{"formula": "Y5Se", "sg": "Cm", "xc": "DFT-r2SCAN", "electron count per formula unit in the interstitial region": 0.27}
{"formula": "Ca3YIn12", "sg": "P4/mmm", "xc": "DFT-r2SCAN", "ΔEf [eV/atom]": -0.44}
{"formula": "Gd4Co3Ga16", "sg": "P4/mmm", "xc": "DFT-r2SCAN", "Gd 5d contribution to N(EF) in states per eV per Gd atom": 0.18, "Gd 4f contribution to N(EF) in states per eV per Gd atom": 0.027, "Co 3d contribution to N(EF) in states per eV per Co atom": 0.34, "Ga 4s contribution to N(EF) in states per eV per Ga atom": 0.020, "Ga 4p contribution to N(EF) in states per eV per Ga atom": 0.11}
{"formula": "C4H7ONICl", "sg": "P-1", "xc": "r2SCAN+rVV10", "ΔEf [eV/atom]": -0.30}
{"formula": "Sc4NiRh2Au", "sg": "R-3m", "xc": "DFT-r2SCAN", "ε2^inter(3 eV)": 8.9, "ε2^inter(5 eV)": 12}
{"formula": "Nb6RhIr", "sg": "Pm-3", "xc": "DFT-r2SCAN", "absorption cross section per particle volume (C_abs/V) for a small sphere immersed in water, 400 to 700 nm [μm²/μm³]": 9.2, "absorption cross section per particle volume (C_abs/V) for a small sphere immersed in water, 700 to 1350 nm [μm²/μm³]": 2.8}
{"formula": "Ba2SrIn2Bi4", "sg": "C2/m", "xc": "r2SCAN+rVV10", "absorption cross section per particle volume (C_abs/V) for a small sphere immersed in water, 400 to 700 nm [μm²/μm³]": 11, "absorption cross section per particle volume (C_abs/V) for a small sphere immersed in water, 700 to 1350 nm [μm²/μm³]": 6.0}
{"formula": "WSe2 (tungsten diselenide)", "sg": "P6_3mc", "xc": "r2SCAN shifted to the HSE06 gap+SOC", "no(589 nm)": 4.44, "index of refraction for c-polarized light (589 nm)": 3.20, "experiment": "WSe2 (P63/mmc): refractive index = 3.99 (at 1550 nm, in the basal plane, spectroscopic ellipsometry), refractive index = 4.5 (at 589 nm, only one index listed)"}
{"formula": "Gd4FeO4Se4", "sg": "C2/m", "xc": "DFT-r2SCAN", "volume per atom [Å³ per atom]": 19.8}
{"formula": "Mg5InAl", "sg": "P4/mmm", "xc": "DFT-r2SCAN", "mean Bader charge on magnesium atoms [e]": 1.08, "mean Bader charge on indium atoms [e]": -2.40, "mean Bader charge on aluminum atoms [e]": -3.00}
{"formula": "NaPrSe2", "sg": "R-3m", "xc": "r2SCAN+rVV10", "average Bader volume of Na [Å3]": 9.7, "average Bader volume of Pr [Å3]": 20.6, "average Bader volume of Se [Å3]": 39.5}
{"formula": "NaCuMnTe2", "sg": "P3m1", "xc": "r2SCAN+rVV10", "net magnetic moment μ [μB per atom]": 0.00}